Simulation summary

We ran LDA on Ag₂In in R3m and found that its a is 3.017 Å, its lattice parameter c is 20.54 Å, its density is 10.17 g/cc, its nearest-neighbor distance averaged over all atoms is 2.840 Å and its shortest interatomic distance d_min is 2.810 Å. When the (010) surface of TaNbAsP in Imm2 (5.1 Å film) is calculated with PBE, the E_vac − E_F is 4.48 eV. When a neutral V_In center in CuAu-ordered In₀.₅Ga₀.₅Sb in P4̄m2 (32-atom supercell, elemental reference states) is calculated with LAK (remark: doubtful: it includes the strain energy of another functional's geometry), the defect formation energy is 2.27 eV. We ran LDA on PtCu₄(101̄1) surface in R3̄m (slab thickness = 9.0 Å) and found that its surface energy σ is 2.06 J/m^2. When α-quartz germanium oxide(0001) surface in P3₂21 (slab thickness = 7.7 Å) is calculated with PBE, the conduction band minimum below the vacuum level is 5.67 eV. When a P_Sb center (6-fold site) in Fe₂InSb in P6̄m2 (with 11.1% phosphorus) is calculated with PBEsol, the a is 5.188 Å, the lattice parameter c is 8.767 Å, the average of the 6 shortest interatomic distances from the doping site is 2.446 Å and the volumetric strain based on volume per atom is -1.604 %. When a neutral As_Ga center (site 1 of 2) in GaB₆As in C2 (32-atom host supercell) is calculated with r²SCAN (remark: doubtful: the average over energy may be far from the value at the Fermi level itself, and can even change the other way), the density of electronic states g(E) within roughly 0.4 eV on either side of the Fermi level is 0.026 states/eV per atom. We ran LDA on ordered In₀.₆Al₀.₄As(1 0 0) surface in Imm2 (slab thickness = 4.2 Å) and found that its computed minimum direct energy gap is 1.558 eV. As measured, CdS (P63mc) has an ionisation energy of 7.21 eV. We ran r²SCAN on wurtzite cadmium(II) sulfide(112̄0) surface in P6₃mc (slab thickness = 12.6 Å) and found that its valence band maximum below the vacuum level is 6.34 eV. Measurements on MgTe (phase not stated) find a band gap of 3.5 eV (approximate). We ran PBE on B1 magnesium telluride and found that its computed bandgap energy is 0.44 eV. In experiments on Ti2Ga (P63/mmc), the formation enthalpy is -117 kJ/mol (powder, 298 K, direct synthesis calorimetry). When Ti₂Ga in P6₃/mmc is calculated with rVV10 (remark: doubtful: it includes the strain energy of another functional's geometry), the formation energy from the elements is -0.35 eV per atom. When a neutral Cs_Rb center in Cs₂RbAgF₆ in Fm3̄m (40-atom host supercell) is calculated with PBE (remark: doubtful: the average over energy may be far from the value at the Fermi level itself, and can even change the other way), the density of electronic states g(E) within roughly 0.4 eV on either side of the Fermi level is 0.539 states/eV per atom. When Ca₂Ti₂MnO₈ in C2/m is calculated with optB88-vdW, the largest on-site spin moment is 2.680 μ_B. When the (100) surface of Ag2CuAl in I-4m2 (7.7 Å film) is calculated with PET-OMat-S (machine-learned potential), the surface energy σ is 1.08 J/m^2. We ran r2SCAN+rVV10 on Pt₂Pd₂GeSi₃ in Pm (remark: doubtful: it includes the strain energy of another functional's geometry) and found that its formation energy from the elements is -0.58 eV per atom. We ran PBE on the (100) surface of Pt3Ni4 in C2/m (5.3 Å film) and found that its nearest-neighbor distance averaged over all atoms is 2.513 Å, its distance between the top and bottom atomic planes of the slab is 4.574 Å and its shortest interatomic distance d_min is 2.440 Å. When ordered InP₀.₅As₀.₅ in P3m1 is calculated with r2SCAN+rVV10, the bulk modulus K is 65 GPa. We ran PBE on Ti2NbN3 in I4/mmm and found that its a is 3.052 Å, its lattice parameter c is 12.91 Å, its density is 6.372 g/cc, its nearest-neighbor distance averaged over all atoms is 2.116 Å and its shortest interatomic distance d_min is 2.094 Å. When a sheet of ordered GaSe₀.₅S₀.₅ in P3̄m1 (thickness of 2 layers) is calculated with HSE06@PBE, the computed minimum direct energy gap is 2.620 eV. We ran r²SCAN on CuAgCr2Ti2S8 in Imm2 and found that its net magnetic moment μ is 0.43 Bohr magnetons per atom. In experiments on Fe (Im-3m), the ordered moment is 2.2 μB (for Fe, neutron scattering). When bcc iron in Im3̄m is calculated with PBE, the density of electronic states g(E) within roughly 0.4 eV on either side of the Fermi level is 0.926 states/eV per atom, the spin polarization P close to the Fermi level is 30.99 % and the largest on-site spin moment is 2.174 μ_B. We ran r²SCAN on Heusler Ru₂FeSi(1 1 0) surface (slab thickness = 4.2 Å) and found that its net magnetic moment μ is 1.17 Bohr magnetons per atom. Experiment gives undoped BaSe3 (P-421m) a band gap of 1.6 eV (powder, optical absorption edge). We ran optB88-vdW on a neutral Se vacancy (6-fold site) in BaSe3 in P-421m (32-atom cell) and found that its computed largest gap near E_F is 0.735 eV and its computed E_LUMO − E_HOMO is 0.735 eV. We ran PBEsol on TiMo₅(1 0 0) surface in P2/m (slab thickness = 10.9 Å) and found that its surface energy σ is 3.48 J/m^2.